Simulation summary

DFT-PBEsol gives Ba₃STe₂ [I4/mmm] an ε_s of 21.6.

r2SCAN+D3(BJ) predicts that chalcopyrite CuAlS2 [I-42d] has an ε_s of 7.9. Experiment gives CuAlS2 (I-42d) a static permittivity of 7.78 (average over crystal directions).

DFT-PBEsol predicts that Ca₂MgAl₂Se₆ [P1] has an ε_s of 8.7.

DFT-PBEsol gives In₂Ga₃Al₂P₇ [R3m] (remark: doubtful) an ε_s of 12.5.

DFT-PBEsol predicts that RbH (rubidium hydride) [P6₃/mmc] has an ε_s of 7.4.

DFT-PBEsol gives Sr₂CdO₂Br₂ [C2/m] an ε_s of 11.8.

DFT (r2SCAN) gives ZrSe₂ (zirconium(IV) selenide) [I-42d] an ε_s of 8.3.

r2SCAN+D3(BJ)-ATM predicts that RbLiGeF₆ [P312] has an ε_s of 4.7.

DFT (r2SCAN) predicts that BaAg2HfSeS3 [P1] has an ε_s of 13.4.

DFT-PBEsol predicts that SrZnOTe [P6₃mc] has an ε_s of 11.8.

DFT-PBEsol gives Li2PtO3 [C2/m] (+1.5% uniaxial strain along [100]) an ε_s of 21.5.

DFT (r2SCAN) predicts that Ba₂Ag₅LaSe₅S [Cm] ((010) plane strained biaxially by -0.5%) has an ε_s of 14.4.